We ran GGA-PBEsol on ordered AlIn0.5Ga0.5O3 (#146) (at a pressure of 2 GPa) and found that its lattice constant a is 5.021 Å, its lattice constant c is 13.37 Å, its density is 5.707 g/cm³, its mean distance to the nearest neighbour is 1.917 Å, its shortest distance from Al to its first shell of neighbours is 1.884 Å and its longest distance from Al to its first shell of neighbours is 1.999 Å. When Nb6AlSb (#200) is calculated with GGA-PBE, the lattice constant a is 5.248 Å, the density is 8.115 g/cm³ and the mean distance to the nearest neighbour is 2.657 Å. We ran r²SCAN on Ta3W2C5 (#166) ((0001) plane strained biaxially by +1.5%) and found that its lattice constant a is 3.177 Å, its lattice constant c is 37.94 Å, its density is 14.57 g/cm³, its mean distance to the nearest neighbour is 2.216 Å, its shortest distance from Ta to its first shell of neighbours is 2.236 Å and its longest distance from Ta to its first shell of neighbours is 2.245 Å. When TlGaBi2 (P4/mmm) is calculated with GGA-PBEsol, the lattice constant a is 3.650 Å, the lattice constant c is 8.116 Å, the density is 10.63 g/cm³ and the mean distance to the nearest neighbour is 3.203 Å. We ran GGA-PBE on Mg6SeTe5 (#156) and found that its lattice constant a is 4.549 Å, its lattice constant c is 22.18 Å, its density is 3.605 g/cm³, its mean distance to the nearest neighbour is 2.755 Å, its shortest distance from Mg to its first shell of neighbours is 2.588 Å and its longest distance from Mg to its first shell of neighbours is 2.824 Å. When ZrTa2NbN4 (#65) (at a pressure of 1.5 GPa) is calculated with r²SCAN, the lattice constant a is 6.259 Å, the lattice constant b is 8.871 Å, the lattice constant c is 3.153 Å, the density is 11.42 g/cm³, the mean distance to the nearest neighbour is 2.213 Å and the shortest distance from N to its first shell of neighbours is 2.204 Å. When Pt4AlTlP3I3 (#156) (uniaxial [0001] strain of -3%) is calculated with GGA-PBEsol, the lattice constant a is 7.402 Å, the lattice constant c is 5.346 Å, the density is 9.723 g/cm³, the mean distance to the nearest neighbour is 2.513 Å, the shortest distance from Tl to its first shell of neighbours is 2.877 Å and the longest distance from Tl to its first shell of neighbours is 2.954 Å. When MoAg (#65) ((001) plane strained biaxially by -1.6%) is calculated with GGA-PBEsol, the lattice constant a is 3.348 Å, the lattice constant b is 3.951 Å, the lattice constant c is 4.677 Å, the density is 10.94 g/cm³, the mean distance to the nearest neighbour is 2.589 Å and the shortest distance from Mo to its first shell of neighbours is 2.589 Å. When Ba2HfPbO6 (#123) (at a pressure of 8 GPa) is calculated with GGA-PBEsol, the lattice constant a is 4.149 Å, the lattice constant c is 8.273 Å, the density is 8.820 g/cm³, the mean distance to the nearest neighbour is 2.226 Å and the mean distance from the Pb site to its 6 nearest neighbours is 2.089 Å. When niobium monophosphide (#187) ((0001) plane strained biaxially by +0.5%) is calculated with GGA-PBEsol, the lattice constant a is 3.307 Å, the lattice constant c is 3.308 Å, the density is 6.565 g/cm³, the mean distance to the nearest neighbour is 2.526 Å, the shortest distance from P to its first shell of neighbours is 2.526 Å and the longest distance from P to its first shell of neighbours is 2.526 Å. As measured, unstrained NbP (β-NbP) has a density of 6.48 g/cm³. We ran GGA-PBE on GdNi (Cmcm) (-3.6% uniaxial strain along [001]) and found that its lattice constant a is 3.828 Å, its lattice constant b is 10.58 Å, its lattice constant c is 4.069 Å, its density is 8.701 g/cm³, its mean distance to the nearest neighbour is 2.711 Å and its shortest distance from Gd to its first shell of neighbours is 2.883 Å. Experiment gives GdNi (Cmcm) a = 3.764, b = 10.329, c = 4.242 Å (diffraction, on the paper's own axes). Experiment gives unstrained GdNi (CrB type, Cmcm) a density of 8705 kg/m³ (polycrystal). When ordered Zn0.5Hg0.5Se0.75Te0.25 (#6) (at a pressure of 6 GPa) is calculated with GGA-PBEsol, the lattice constant a is 6.797 Å, the lattice constant b is 4.133 Å, the lattice constant c is 6.843 Å, the density is 7.744 g/cm³, the mean distance to the nearest neighbour is 2.449 Å and the shortest distance from Te to its first shell of neighbours is 2.553 Å. When BaPbSn2O6 (#123) is calculated with GGA-PBEsol, the lattice constant a is 4.107 Å, the lattice constant c is 8.204 Å, the density is 8.136 g/cm³ and the mean distance to the nearest neighbour is 2.216 Å. When ordered ScIn0.5Ga0.5Se3 (#146) ((0001) plane strained biaxially by -1%) is calculated with GGA-PBEsol, the lattice constant a is 6.651 Å, the lattice constant c is 18.26 Å, the density is 5.330 g/cm³, the mean distance to the nearest neighbour is 2.608 Å, the shortest distance from Se to its first shell of neighbours is 2.576 Å and the longest distance from Se to its first shell of neighbours is 2.820 Å. When Nb3WO8 (#12) is calculated with GGA-PBEsol, the lattice constant a is 9.891 Å, the lattice constant b is 5.640 Å, the lattice constant c is 4.939 Å, the density is 7.117 g/cm³, the mean distance to the nearest neighbour is 1.999 Å and the β of the conventional cell is 90.21 °. When Na3CuO3 (#136) ((110) plane strained biaxially by +0.75%) is calculated with GGA-PBEsol, the lattice constant a is 9.180 Å, the lattice constant c is 4.469 Å, the density is 3.184 g/cm³, the mean distance to the nearest neighbour is 2.016 Å, the shortest distance from Cu to its first shell of neighbours is 1.825 Å and the longest distance from Cu to its first shell of neighbours is 1.878 Å. We ran PBE+D3(BJ) on SnPtS2Se2 (#156) and found that its lattice constant a is 3.708 Å, its lattice constant c is 10.76 Å, its density is 6.946 g/cm³, its mean distance to the nearest neighbour is 2.545 Å, its shortest distance from S to its first shell of neighbours is 2.437 Å and its longest distance from S to its first shell of neighbours is 2.607 Å. We ran GGA-PBE on rutile germanium oxide (#136) ((001) plane strained biaxially by -1%) and found that its lattice constant a is 4.441 Å, its lattice constant c is 2.926 Å, its density is 6.020 g/cm³, its mean distance to the nearest neighbour is 1.903 Å, its shortest distance from O to its first shell of neighbours is 1.903 Å and its longest distance from O to its first shell of neighbours is 1.923 Å. Measurements on unstrained GeO2 (P42/mnm) find a = 4.396 Å (298 K, X-ray powder diffraction). Measurements on unstrained GeO2 (tetragonal, P42/mnm) find a density of 6.239 g/cm³ (298 K). We ran GGA-PBE on Y2Sc3In2N7 (#44) and found that its lattice constant a is 3.324 Å, its lattice constant b is 4.731 Å, its lattice constant c is 23.00 Å, its density is 5.878 g/cm³ and its mean distance to the nearest neighbour is 2.305 Å. We ran GGA-PBEsol on Hf2Zr5CN6 (#8) ((001) plane strained biaxially by +2.4%) and found that its lattice constant a is 14.39 Å, its lattice constant b is 3.295 Å, its lattice constant c is 7.795 Å, its density is 8.850 g/cm³, its mean distance to the nearest neighbour is 2.268 Å and its shortest distance from Zr to its first shell of neighbours is 2.273 Å. We ran GGA-PBE on MnZn3 (#194) and found that its lattice constant a is 5.469 Å, its lattice constant c is 4.327 Å, its density is 7.440 g/cm³, its mean distance to the nearest neighbour is 2.670 Å and its shortest distance from Zn to another atom is 2.670 Å. Experiment gives it a = 2.75 Å (ε', Ni3Sn type, hcp subcell, metastable quenched phase). We ran GGA-PBE on Sn3GeO8 (P2/m) and found that its lattice constant a is 4.729 Å, its lattice constant b is 3.168 Å, its lattice constant c is 9.494 Å, its density is 6.500 g/cm³, its mean distance to the nearest neighbour is 2.011 Å and its β of the conventional cell is 90.64 °. When sodium tetrachloroindate (#166) is calculated with GGA-PBEsol, the lattice constant a is 4.888 Å, the lattice constant c is 20.56 Å, the density is 3.273 g/cm³, the mean distance to the nearest neighbour is 2.646 Å, the shortest distance from In to its first shell of neighbours is 2.410 Å and the longest distance from In to its first shell of neighbours is 2.410 Å. We ran GGA-PBE on BeZn2 (Amm2) (-1% biaxial strain in the (100) plane) and found that its lattice constant a is 4.074 Å, its lattice constant b is 2.640 Å, its lattice constant c is 13.94 Å, its density is 6.194 g/cm³, its mean distance to the nearest neighbour is 2.518 Å and its shortest distance from Zn to its first shell of neighbours is 2.498 Å. When PdNi5 (P-6m2) is calculated with GGA-PBE, the lattice constant a is 2.574 Å, the lattice constant c is 12.36 Å, the density is 9.361 g/cm³ and the mean distance to the nearest neighbour is 2.488 Å. When a sheet of Bi3SbSe6 (+2% uniaxial strain in its plane, at right angles to a shortest lattice vector) is calculated with GGA-PBEsol, the lattice constant a is 4.063 Å, the lattice constant b is 7.221 Å, the mean distance to the nearest neighbour is 2.849 Å, the height between the outermost atoms is 6.907 Å, the shortest distance from Se to its first shell of neighbours is 2.741 Å and the longest distance from Se to its first shell of neighbours is 3.091 Å. When LiCoRe2O8 (C2/c) is calculated with PBE+U, the lattice constant a is 9.542 Å, the lattice constant b is 12.03 Å, the lattice constant c is 4.858 Å and the β of the conventional cell is 92.90 °. We ran GGA-PBE on NiAg (R-3m) (+3% biaxial strain in the (11-20) plane) and found that its lattice constant a is 2.789 Å, its lattice constant c is 13.61 Å, its density is 9.293 g/cm³, its mean distance to the nearest neighbour is 2.683 Å, its shortest distance from Ag to its first shell of neighbours is 2.683 Å and its longest distance from Ag to its first shell of neighbours is 2.794 Å. When ordered Hg0.5Zn0.5S (#8) is calculated with GGA-PBE, the lattice constant a is 14.94 Å, the lattice constant b is 4.011 Å, the lattice constant c is 9.696 Å, the density is 5.878 g/cm³, the mean distance to the nearest neighbour is 2.434 Å and the β of the conventional cell is 105.6 °. When ordered Sc0.5In0.5N (#12) is calculated with GGA-PBEsol, the lattice constant a is 21.22 Å, the lattice constant b is 3.228 Å, the lattice constant c is 5.598 Å, the density is 6.538 g/cm³, the mean distance to the nearest neighbour is 2.263 Å and the β of the conventional cell is 95.79 °. When GeSi6C7 (#160) (at a pressure of 4.5 GPa) is calculated with rev-vdW-DF2, the lattice constant a is 2.810 Å, the lattice constant c is 65.86 Å, the density is 3.596 g/cm³, the mean distance to the nearest neighbour is 1.775 Å, the shortest distance from Si to its first shell of neighbours is 1.780 Å and the longest distance from Si to its first shell of neighbours is 2.366 Å. We ran GGA-PBE on ordered Ba0.5Sr0.5TiO3 (#123) (uniaxial [110] strain of +1%) and found that its lattice constant a is 5.661 Å, its lattice constant c is 3.973 Å, its density is 5.435 g/cm³, its mean distance to the nearest neighbour is 2.157 Å, its shortest distance from Ti to its first shell of neighbours is 1.987 Å and its longest distance from Ti to its first shell of neighbours is 2.015 Å.